First-principles data

Task: estimate the HSE result for CdCrN4OZn3 (P1, no. 1).
Answer: computed band-gap energy 2.1 eV

Task: estimate the r²SCAN+rVV10 result for Hf5O32Ti11 (I-4m2, no. 119).
Answer: net magnetic moment μ 0.0 μ_B/atom

Q: What does r²SCAN give for MnO (I-4m2)?
A: The atomic volume is 13 A^3/atom.
Experiment gives MnO (Fm-3m) a volume of 10.97 Å³/atom (diffraction).

Q: What does r²SCAN give for GaHf5La3S10Se3 (C2/m, no. 12)?
A: The elongation ratio of the Wulff shape is 1.15 and the Wulff area fraction of the main facet family is 88 %.

Task: estimate the r²SCAN result for a (023) slab of HfN5Ta2 (Cmcm, no. 63).
Answer: surface formation energy 0.3 J/m²

Q: What does HSE give for F3Nb2O2 (C2/c, no. 15)?
A: The computed band-gap energy is 1.0 eV.

Task: estimate the GGA-PBEsol result for Au2Nb2ReRu (Pmma, no. 51).
Answer: density 14.85 g/cm³, formation energy with respect to competing phases 65 meV/atom and total DOS at the Fermi energy 0.41 per eV per atom

Task: estimate the r²SCAN result for OsRu7Te8Zr8 (F-43m, no. 216).
Answer: bulk modulus B 152 GPa

Task: estimate the r²SCAN+rVV10 result for Cl4KNd (P4/mmm, no. 123).
Answer: density 3.24 g/cm³ and formation energy with respect to competing phases 68 meV/atom

Q: What does r²SCAN give for Ca4HfN4 (P-1, no. 2)?
A: The formation energy per atom is -1.4 eV per atom.

Q: What does vdW-DF-cx give for Mo2SiW (P42/mmc, no. 131)?
A: The formation energy per atom is -0.3 eV per atom.

Task: estimate the r²SCAN result for a (311) slab of Be2Cu (Fd-3m, no. 227).
Answer: electron work function 5.0 eV

Q: What does r²SCAN give for a (101) slab of Cr2NbO6 (P42/mnm, no. 136)?
A: The electron work function is 6.3 eV.

Q: What does r²SCAN+U give for Ra2CePtO6 (P63/mmc)?
A: The net magnetic moment μ is 0.0 μ_B/atom.

Q: What does r²SCAN give for neutral V_Ga in B4Ga2Mo2Ta (Immm, no. 71)?
A: The net magnetic moment of the vacancy supercell relative to the pristine supercell is 0.00 μ_B.

Q: What does r²SCAN+rVV10 give for Ag2Cl6Hf (P-31m, no. 162)?
A: The formation energy per atom is -1.5 eV per atom.